{"compound": "CaCu5-type Ni₅Y", "method": "DFT-PBEsol", "crystallographic density Dx [g cm⁻³]": 8.117, "average nearest-neighbor distance [Å]": 2.459, "a [Å]": 4.812, "c-axis length [Å]": 3.902, "average Y-site bond length (18 nearest neighbors) [Å]": 2.991, "experiment": "density 7.76 g/cm³ (CaCu5 type, X-ray density from lattice constants), a = 4.892, c = 3.975 Å"}
{"compound": "AuAsSn2O6", "space_group": "Pmm2", "method": "DFT-PBE", "crystallographic density Dx [g cm⁻³]": 7.352, "average nearest-neighbor distance [Å]": 2.052, "a [Å]": 3.982, "cell parameter along the b axis [Å]": 8.440, "c-axis length [Å]": 4.068, "average As-site bond length (4 nearest neighbors) [Å]": 1.993}
{"compound": "NiW₃", "space_group": "Fm-3m, #225", "method": "DFT-PBEsol", "crystallographic density Dx [g cm⁻³]": 17.41, "average nearest-neighbor distance [Å]": 2.664, "a [Å]": 6.151, "average Ni-site bond length (8 nearest neighbors) [Å]": 2.664}
{"compound": "cubic CdS", "space_group": "F-43m, #216", "system": "+2% [001] uniaxial strain", "method": "DFT-PBEsol", "crystallographic density Dx [g cm⁻³]": 4.822, "average nearest-neighbor distance [Å]": 2.529, "shortest Cd nearest-neighbour distance [Å]": 2.529, "d_max from Cd to its first coordination shell [Å]": 2.529, "mean transverse normal strain [%]": -0.845, "experiment": "unstrained CdS (cubic, F-43m): density 4.82 g/cm³"}
{"compound": "AgCuF₂", "space_group": "P4/mmm, #123", "method": "DFT-PBE", "crystallographic density Dx [g cm⁻³]": 6.173, "average nearest-neighbor distance [Å]": 2.366, "a [Å]": 3.450, "c-axis length [Å]": 4.733, "average Ag-site bond length (2 nearest neighbors) [Å]": 2.366}
{"compound": "Co₃Cu₅", "space_group": "P-6m2, #187", "method": "DFT-PBE", "crystallographic density Dx [g cm⁻³]": 8.140, "average nearest-neighbor distance [Å]": 2.320, "a [Å]": 4.047, "c-axis length [Å]": 7.113, "average distance from the Co site to the atoms in its nearest-neighbour shell [Å]": 2.534}
{"compound": "L10 CoPt", "system": "ferromagnetic (110) planes stacked antiferromagnetically", "method": "DFT-PBEsol", "crystallographic density Dx [g cm⁻³]": 16.82, "average nearest-neighbor distance [Å]": 2.589, "experiment": "CoPt (phase not stated): density 15.7 g/cm³ (X-ray density)"}
{"compound": "AuPdCo2Ge4", "space_group": "Pm", "method": "DFT-PBE", "crystallographic density Dx [g cm⁻³]": 9.577, "average nearest-neighbor distance [Å]": 2.430, "a [Å]": 5.619, "cell parameter along the b axis [Å]": 3.566, "c-axis length [Å]": 6.161, "lattice parameter β (conventional cell) [degrees]": 90.51}